{"compound": "Ca2NiN2 (calcium nickel nitride)", "space_group": "C2/m, no. 12", "system": "+1% strain along [010], no Poisson relaxation", "method": "r²SCAN+rVV10", "calculated energy gap [eV]": 0.00}
{"compound": "Lu3ScGe4 (lutetium scandium germanide)", "space_group": "Cm, no. 8", "method": "DFT (PBEsol)", "calculated energy gap [eV]": 0.00}
{"compound": "BrF5", "space_group": "Cmc21, no. 36", "method": "DD-PBE0", "calculated energy gap [eV]": 8.28}
{"compound": "intermetallic Hf3Pt2PdAl3", "space_group": "P-62m, no. 189", "method": "HSE06 hybrid DFT", "calculated energy gap [eV]": 0.00}
{"compound": "CdZn2Se2Te", "space_group": "P3m1, no. 156", "system": "fixed MgZn2Se2Te cell", "method": "DFT (PBEsol)", "calculated energy gap [eV]": 0.00}
{"compound": "Bi2Si2O7", "space_group": "Fd-3m, no. 227", "method": "HSE06 hybrid DFT", "calculated energy gap [eV]": 3.81}
{"compound": "C4H10Cl2N6O4Zn", "space_group": "P21/c, no. 14", "system": "at 8 gigapascals", "method": "DFT (PBEsol)", "calculated energy gap [eV]": 4.24}
{"compound": "ordered Sn0.5Si2.5N4", "space_group": "Pm, no. 6", "system": "strained +6.75% in shear between [010] and [001]", "method": "HSE06 hybrid DFT", "calculated energy gap [eV]": 4.60}
{"compound": "intermetallic Nb3Zr3VBi2", "space_group": "P-62m, no. 189", "method": "HSE06 hybrid DFT", "calculated energy gap [eV]": 0.00}
{"compound": "CaSeO4", "space_group": "I41/a", "method": "DFT-LDA", "calculated energy gap [eV]": 2.75}
{"compound": "ordered CoGe0.5Si0.5", "space_group": "Pmma, no. 51", "system": "fixed Pt2GeSi cell", "method": "r2SCAN meta-GGA", "calculated energy gap [eV]": 0.00}
{"compound": "CsNa2TaSe3O", "space_group": "Cm, no. 8", "method": "RS-DDH", "calculated energy gap [eV]": 4.20}
{"compound": "HfBi2Sb", "space_group": "Cmc21", "method": "HSE06 hybrid DFT", "calculated energy gap [eV]": 0.00}
{"compound": "C14H10N4Se4", "space_group": "P-1, no. 2", "system": "at 1 gigapascals", "method": "HISS", "calculated energy gap [eV]": 0.00}
{"compound": "Ti2CoPd", "space_group": "P4/mmm", "method": "HSE06 hybrid DFT", "calculated energy gap [eV]": 0.00}
{"compound": "ordered Ga0.5In0.5P0.75As0.25", "space_group": "Cmm2, no. 35", "system": "ordered Cmm2 structure", "method": "HSE06 hybrid DFT", "calculated energy gap [eV]": 1.45}
{"compound": "SrNbNO2", "space_group": "I4/mcm", "method": "r2SCAN meta-GGA", "calculated energy gap [eV]": 0.61, "lab value": "band gap = 1.8 eV (perovskite, powder, UV-vis diffuse reflectance spectroscopy)"}
{"compound": "Si5Ge6C", "space_group": "Pm, no. 6", "method": "DFT-LDA", "calculated energy gap [eV]": 0.00}
{"compound": "Hf2Ti4NiSb (hafnium titanium nickel antimonide)", "space_group": "Pm, no. 6", "system": "(100) plane strained biaxially by +0.8%", "method": "r2SCAN meta-GGA", "calculated energy gap [eV]": 0.00}
{"compound": "Co2B (cobalt boride)", "space_group": "Pnma, no. 62", "method": "DFT (PBEsol)", "calculated energy gap [eV]": 0.00, "lab value": "Co2B (I4/mcm): band gap = 0 eV (a metal, no gap)"}
{"compound": "intermetallic TiMnIr6", "space_group": "P-6m2, no. 187", "method": "DFT (PBEsol)", "calculated energy gap [eV]": 0.00}
{"compound": "LiCuZnHfS4", "space_group": "P222, no. 16", "system": "-1% axial strain in the [010] direction", "method": "r²SCAN0", "calculated energy gap [eV]": 3.42}
{"compound": "intermetallic TiMnIrSn", "space_group": "F-43m, no. 216", "method": "PBE0", "calculated energy gap [eV]": 1.97}
{"compound": "ordered In0.8Al0.2N", "space_group": "Cm, no. 8", "system": "(001) plane strained biaxially by -1%", "method": "MS0", "calculated energy gap [eV]": 0.29}
{"compound": "YRh2P2 (yttrium rhodium phosphide)", "space_group": "P4/nmm, no. 129", "method": "HSE06 hybrid DFT", "calculated energy gap [eV]": 0.00}
{"compound": "In2SbSe", "space_group": "R-3m, no. 166", "method": "HSE06 hybrid DFT", "calculated energy gap [eV]": 0.00}
{"compound": "intermetallic Ba4Sr3MgSn4", "space_group": "Pm, no. 6", "method": "r²SCAN0", "calculated energy gap [eV]": 1.21}
{"compound": "Heusler FeCo2In", "method": "r²SCAN+SOC", "calculated energy gap [eV]": 0.00}
{"compound": "Ca2SrAl2As4", "space_group": "C2/m", "system": "+6.75% shear strain between [001] and [010]", "method": "DFT (PBEsol)", "remark": "doubtful: the gap is so narrow that the bands may be crossed or inverted", "calculated energy gap [eV]": 0.05}
{"compound": "In3TiSn2O6 (indium titanium tin oxide)", "space_group": "C2/m, no. 12", "method": "HSE06 hybrid DFT", "calculated energy gap [eV]": 0.00}
{"compound": "ordered Sr0.5Ca0.5SO4", "space_group": "R-3, no. 148", "system": "+0.8% axial strain in the [0001] direction", "method": "HSE12", "calculated energy gap [eV]": 8.58}
{"compound": "intermetallic Mn2IrIn", "space_group": "F-43m, no. 216", "method": "LDA (VWN)", "calculated energy gap [eV]": 0.00}